First-principles data

crystal & space group & case & method & remark & result & observed \\
\hline
HfTiGe2O8 & Pm & S-on-O substitution (site 7 of 8), site fraction 1/32 & DFT (PBEsol) & doubtful: the cells may differ in a second way, such as a distortion that only some of them made, so their differences needn't come from the stated change & calculated widest gap near the Fermi level 1.782 eV; calculated gap between filled and empty levels 1.782 eV & - \\
elpasolite Rb2NaAlF6 & - & vanadium-on-Al substitution, site fraction 1/4 & hybrid DFT (HSE06) & doubtful & calculated widest gap near the Fermi level 3.605 eV & - \\
BaIn2O4 & I41/amd & P-on-O substitution, site fraction 1/16 & WC & - & calculated widest gap near the Fermi level 0.388 eV; calculated gap between filled and empty levels 0.000 eV & undoped BaIn2O4 (monoclinic, P21/c): band gap 2.8 eV (powder, diffuse reflectance) \\
Fr3Cu3As2 & R-3m & - & hybrid DFT (HSE06) & - & calculated widest gap near the Fermi level 1.847 eV; calculated gap between filled and empty levels 1.847 eV & - \\
Sc3GaAl2N6 & Pm & - & hybrid DFT (HSE06) & - & calculated widest gap near the Fermi level 2.082 eV; calculated gap between filled and empty levels 2.082 eV & - \\
InGa4Al3As8 & Pm & Si substituting for Ga (site 4 of 4), 1 in 16 & hybrid DFT (HSE06) & - & calculated widest gap near the Fermi level 1.229 eV; calculated gap between filled and empty levels 0.000 eV & - \\
CaSn2O4 & Imma & Na-on-Ca substitution, 12.5% Na doping & r²SCAN+rVV10 & - & calculated widest gap near the Fermi level 1.576 eV; calculated gap between filled and empty levels 0.000 eV & - \\
KYIn2I6 & R3 & neutral I vacancy (4-fold site), supercell size: 30 atoms & hybrid DFT (HSE06) & - & calculated widest gap near the Fermi level 1.915 eV; calculated gap between filled and empty levels 1.273 eV; net spin moment of the cell 1 μB; largest spin moment on one atom 0.301 μB & - \\
NaAlSe2 & C2/m & neutral Se vacancy (3-fold site), supercell size: 32 atoms & hybrid DFT (HSE06) & - & calculated widest gap near the Fermi level 2.788 eV; calculated gap between filled and empty levels 2.788 eV & - \\
Ba3SiO5 & I4/mcm & Cu-on-Si substitution, site fraction 1/4 & PBE0 & - & calculated widest gap near the Fermi level 3.594 eV; calculated gap between filled and empty levels 1.691 eV; net spin moment of the cell 3 μB; largest spin moment on one atom 1.051 μB & - \\
SiGe & Pmm2 & - & SCAN+rVV10 & - & calculated widest gap near the Fermi level 0.655 eV; calculated gap between filled and empty levels 0.655 eV & Si0.5Ge0.5 (alloy, amorphous): optical gap 1.43 eV (film, hydrogenated a-Si,Ge:H, about 50 at.% Ge, magnetron sputtered, Tauc plot) \\
Cd4SSeTe2 & P-4m2 & - & hybrid DFT (HSE06) & - & calculated widest gap near the Fermi level 1.337 eV; calculated gap between filled and empty levels 1.337 eV & - \\
N2H3I3 & P21/m & - & HSE06+D3(BJ) & - & calculated widest gap near the Fermi level 1.440 eV; calculated gap between filled and empty levels 1.440 eV & - \\
InAlB2N4 & Pmm2 & - & PBE0-1/3 & - & calculated widest gap near the Fermi level 4.964 eV; calculated gap between filled and empty levels 4.964 eV & - \\
Hf2Pt2AlSb & Fdd2 & Y-on-Hf substitution, site fraction 1/8 & hybrid DFT (HSE06) & - & calculated widest gap near the Fermi level 1.150 eV; calculated gap between filled and empty levels 0.000 eV & - \\
Mg2ZrTiN4 & P2/m & Si-on-N substitution (next to 3 Mg, 1 Ti and 2 Zr), site fraction 1/16 & hybrid DFT (HSE06) & - & calculated widest gap near the Fermi level 0.513 eV; calculated gap between filled and empty levels 0.000 eV & - \\